Formula & Space group & Case & Method & Remark & Volume [Å³ per atom] & observed \\
\hline
Hg2Mg3S2Te3 & R3m & - & DFT (PBEsol) & - & 29.5 & - \\
TiAl3-type Pd$_3$In & I4/mmm, #139 & - & r²SCAN-L & - & 16.4 & - \\
Hf$_3$GeO$_8$ & I-42m, #121 & - & DFT (PBEsol) & - & 10.7 & - \\
kesterite-type copper manganese tin sulfide & - & - & CHGNet 0.3.0 (machine-learned potential) & not the ground state & 20.6 & - \\
FrScTe$_2$ & P6$_3$/mmc, #194 & - & HSE06 hybrid DFT & - & 36.8 & - \\
HfAuAl & P6$_3$/mmc, #194 & - & HSE06 hybrid DFT & - & 18.0 & - \\
B19 TiAu martensite & - & (001) biaxial strain, ε = +1% & r²SCAN+rVV10 & - & 16.8 & unstrained TiAu (Pm-3m): volume 17.23 Å³/atom (diffraction) \\
La$_2$NiIr & Cm, #8 & - & r2SCAN meta-GGA & - & 28.0 & - \\
TiIr6Rh & Fm-3m & - & revTPSS & - & 14.0 & - \\
molybdenum triselenide & Imma, #74 & - & HSEsol & - & 21.7 & - \\
Cu$_2$CdSiSe$_3$Te & Cm, #8 & - & r2SCAN meta-GGA & - & 23.7 & - \\
SnZn$_3$Se$_3$Te & R3m, #160 & - & HSE06 hybrid DFT & - & 27.9 & - \\
Ca2SnSe3 & P-3m1 & - & DFT (PBEsol) & - & 26.0 & - \\
GaSb$_2$O$_4$Br & P4/mmm, #123 & - & r2SCAN meta-GGA & - & 14.9 & - \\
Ca$_2$PtH$_4$ & I4/mmm, #139 & - & HSE06 hybrid DFT & - & 12.3 & - \\
Cu2CdTiS4 & I-42m & -1.5% uniaxial strain along [100] & PET-OMat-S (machine-learned potential) & - & 20.4 & - \\
Te₄Sb₃AsBr₄ & Cm & - & rVV10 & - & 33.4 & - \\
zinc monosulfide & P3m1, #156 & (10-10) biaxial strain, ε = +1% & HSE06 hybrid DFT & - & 20.2 & unstrained ZnS (10-layer polytype, P63mc): volume 19.76 Å³/atom (diffraction) \\
GaAl2As2Sb & I-4m2 & at 3 GPa & r2SCAN meta-GGA & - & 24.0 & - \\
MgFePt$_2$ & P4/mmm, #123 & - & SevenNet-l3i5 (machine-learned potential) & doubtful: it relaxed to a cell whose proportions differ from the given one's by over 8% & 14.4 & - \\
Pt$_2$B & P6$_3$/mmc, #194 & - & MS-B86bl & - & 12.5 & - \\
magnesium dicarbide & P4$_2$/mnm, #136 & - & DFT-LDA & - & 12.2 & - \\
AuAlSSe & Pm & - & r²SCAN+D3(BJ) & - & 23.2 & - \\
Al$_4$NAs$_3$ & Amm2, #38 & - & GFN1-xTB (tight binding) & doubtful: it relaxed to a cell whose proportions differ from the given one's by over 8% & 18.3 & - \\